Computed values

pyrite-type OsS2 [Pa-3], (001) surface, 11.3 Å film by HSE06 hybrid DFT → electron affinity χ 4.38 eV
Al<sub>2</sub>NP(11-20) slab [P3m1, trigonal], 8.7 Å film by DFT (PBE) → electron affinity χ 3.96 eV
α-cadmium(II) sulfate(100) slab [Pmn2<sub>1</sub>, orthorhombic], 6.5 Å film by DFT (PBEsol) → electron affinity χ 4.61 eV
HgZnSeTe [P3m1], (11-20) surface, 8.6 Å film by DFT (PBEsol) → electron affinity χ 4.33 eV
Sn2GeSe6, neutral Sn vacancy in a sheet, 27-atom cell by DFT (PBEsol) (remark: doubtful) → electron affinity χ 5.00 eV
ordered W<sub>0.5</sub>Mo<sub>0.5</sub>O<sub>3</sub> [Pmc2<sub>1</sub>, orthorhombic], atomically thin sheet, 2 layers by RPBE (remark: doubtful) → electron affinity χ 7.90 eV
AgInS2 [P3m1], (11-20) surface, 6.1 Å film by DFT (PBEsol) → electron affinity χ 4.60 eV
TiSnO<sub>4</sub>(110) slab [I4<sub>1</sub>md, tetragonal], 9.5 Å film by SCAN → electron affinity χ 5.44 eV
ordered In<sub>0.5</sub>Ga<sub>0.5</sub>Sb(11-20) slab [P3m1, trigonal], 8.9 Å film by r2SCAN+D3(BJ) → electron affinity χ 3.82 eV
SrSiN2 [P21/c], (010) surface, 7.3 Å film by DFT (PBE) → electron affinity χ 1.67 eV
zinc-blende GaP [F-43m], (110) surface, 3.8 Å film by PBE+SOC → electron affinity χ 3.74 eV; vs experiment: electron affinity 3.74 eV ((110) face, photoemission ionisation energy less the band gap)
ordered Ba<sub>0.5</sub>Sr<sub>0.5</sub>F<sub>2</sub>(11-20) slab [R-3m, rhombohedral], 6.4 Å film by HSE06@PBE → electron affinity χ 0.80 eV
InTeI [P2<sub>1</sub>/c, monoclinic], atomically thin sheet, 2 layers by r2SCAN+D4 → electron affinity χ 4.15 eV
beta-Si3N4 [P63/m], (0001) surface, 4.4 Å film by DFT (PBE) → electron affinity χ 4.66 eV; vs experiment: Si3N4 (amorphous): electron affinity 2.1 eV
ordered MoS<sub>1.5</sub>Te<sub>0.5</sub>, atomically thin sheet by DFT (PBE) (remark: doubtful) → electron affinity χ 3.63 eV
2H β-gallium(II) selenide, atomically thin sheet, 2 layers by HSE06@PBE → electron affinity χ 3.63 eV; vs experiment: GaSe (phase not stated): electron affinity 3.35 eV
MgCdZn2O4 [Cm], (010) surface, 5.0 Å film by PBE+D3(BJ) → electron affinity χ 4.12 eV
BiSb<sub>3</sub>Se<sub>3</sub>Te<sub>3</sub> [Cm, monoclinic], atomically thin sheet, 1 layer by PBE+D3(BJ) (remark: doubtful) → electron affinity χ 4.69 eV
rock-salt sodium fluoride(001) slab, 9.4 Å film by PW91 → electron affinity χ 1.22 eV
beta-Ga2O3 [C2/m], (100) surface, 6.0 Å film by HSE06@PBE → electron affinity χ 4.45 eV; vs experiment: electron affinity 4 eV (single crystal, (100) face, photoemission spectroscopy)
YTeF(100) slab [P4/nmm, tetragonal], 10.1 Å film by PBE0@PBE → electron affinity χ 2.66 eV
zinc-blende magnesia(110) slab, 8.2 Å film by DFT (PBEsol) → electron affinity χ 2.75 eV; vs experiment: MgO (Fm-3m): electron affinity 0.85 eV
t-hafnium dioxide(100) slab, 7.1 Å film by DFT-LDA → electron affinity χ 2.50 eV; vs experiment: HfO2 (phase not stated): electron affinity 2.5 eV
beta-germanium(IV) nitride(0001) slab, 7.7 Å film by DFT (PBEsol) → electron affinity χ 5.14 eV